Sr2RhCd (P21/m)
functional: r²SCAN, from the optical spectrum
free-carrier plasma frequency ω_p: 3.16 eV

Be2NiO3 (P42/mmc)
functional: r2SCAN meta-GGA
electronic contribution to the dielectric constant from r2SCAN: 4.52

Ta2NbB2 (Cmmm), (111) facet
functional: r2SCAN meta-GGA
surface energy σ: 2.87 J m⁻²

Hf2BeB3 (P6/mmm)
functional: r2SCAN meta-GGA
mass density: 10.48 g/cm3
formation energy with respect to competing phases: 2 meV per atom
cohesive energy: 6.74 eV atom⁻¹
DOS at E_F: 0.19 per eV per atom

Te8S (C2)
functional: HSE06 hybrid DFT
calculated minimum vertical gap between the valence and conduction bands: 1.16 eV

Cs3Rb5(SH)4I4 (R3m)
functional: r²SCAN+rVV10
shear modulus G: 5 GPa
Young's modulus: 14 GPa

Si3O6S (Cm)
functional: G0W0@r²SCAN, before the exciton
calculated fundamental gap from G0W0 without electron–hole interaction: 4.20 eV

ordered Sn0.75Ge0.25S (R3)
functional: HSEsol
calculated electronic band gap: 1.68 eV
experiment: Sn0.75Ge0.25S (Pnma): band gap 1.27 eV (nanostructure, diffuse reflectance)

MgZr2H6 (P-3m1), spin-orbit: if heavy
functional: r2SCAN meta-GGA
electrical resistivity due to phonon scattering at 300 K along the least resistive direction: 16.76 μΩ-cm
ratio of the resistivity along the least conductive direction to that along the most conductive: 824.32
phonon-limited resistivity at 77 K from the Ziman formula (r2SCAN, including any spin-orbit correction): 3.73 μΩ-cm
d ln ρ_e-ph/dT at T = 300 K (r2SCAN, SOC-corrected where applicable): 0.397 % per K
τ_Drude (300 K, r2SCAN, SOC-corrected where applicable): 23.4 fs
r2SCAN plasma energy including any spin-orbit correction: 2.88 eV

Tl2CuBrCl2 (Cmmm)
functional: r2SCAN meta-GGA
net magnetic moment μ: 0.00 Bohr magnetons per atom

TlSbTe2 (R-3m), (10-17) facet
functional: r²SCAN+rVV10
surface energy σ: 0.34 J m⁻²

LiBC (P63/mmc), temperature: 300
functional: r2SCAN meta-GGA
r2SCAN Boltzmann-transport lattice thermal conductivity κ_l along the best-conducting direction at 300 K: 129.75 W m-1 K-1
isotope-pure κ_ph at T = 300 K, averaged over directions (BTE, r2SCAN): 108.48 W m-1 K-1
r2SCAN BTE 4ph share of heat-carrying phonon scattering at T = 300 K: 10.7 %
Λ at κ_cum/κ_L = 0.5 (r2SCAN phonon BTE, 300 K): 42.3 nm
r2SCAN-BTE κ_l ∥ a at 300 K: 129.75 W m-1 K-1
κ_L along b at 300 K (r2SCAN, phonon BTE): 129.75 W m-1 K-1